Simulation summary

crystal  space group  system  method  mean atomic volume [A^3/atom]  observed
Sb2GaP2As  Imm2  -  PBEsol  25.8  -
LaF3  P63/mmc  -  HSE06  13.8  volume 13.70 Å³/atom (diffraction)
Y2TaNb3Ge4  C222  -  r2SCAN  19.5  -
ordered SrS0.5Te0.5  P4/nmm  -  PBEsol  35.3  -
InAl5B2N8  P3m1  -  PBEsol  9.9  -
SrMgAg2In2  P-3m1  +1% biaxial strain in the (0001) plane  r²SCAN+SOC  25.2  -
Fe4MnPdPt4Ni2  P4mm  -  PBEsol  13.0  -
Mg2Ge5ZnO8  P4mm  -  rev-vdW-DF2  14.2  -
Ga4N2PAs  P3m1  P3m1-ordered, unlike-pair fraction 10%  r2SCAN  16.1  -
ZrP2O6H2  P-3m1  -  rev-vdW-DF2  12.7  volume 12.89 Å³/atom (diffraction)
CrRu2Ir6  C2/m  -0.8% biaxial strain in the (001) plane  r2SCAN  13.6  -
FeGa2Al6  P-62m  moments aligned in the same direction  PBEsol  15.4  -
C6HBr2N3O6  C2  3 GPa  rVV10  12.2  C6HBr2N3O6 (C2) at ambient pressure: volume 14.61 Å³/atom (296 K, diffraction)
CuAl2NSe2  I-4m2  -  PBEsol  16.9  -
ZnNbVO6  Cm  +2% uniaxial strain along [100]  PET-OMat-S (machine-learned potential)  12.4  -
TaNb2Si6  I212121  I212121 order with 67% unlike pairs  r²SCAN+rVV10  14.4  -
ordered Cd0.8Mg0.2Se  I-4  -  HSE06  28.4  -
IrB2  Pmmn  10 GPa  PBEsol  9.1  -
α-WO3  P4/ncc  +1.5% [001] uniaxial strain  PBEsol  13.7  unstrained WO3 (P4/ncc): volume 13.74 Å³/atom (diffraction)
PdGeSe4  P2/m  (100) biaxial strain, ε = +1%  rev-vdW-DF2  22.4  -
Nb3Si2  P4/mbm  (110) biaxial strain, ε = -1%  PBEsol  15.4  -
YTlSe2  R-3m  -  r2SCAN  29.1  -
Li2CsICl2  I-42m  -  HSE06  29.9  -
C12H4F4Cl2O2  P-1  -  HSE06+D3  12.9  -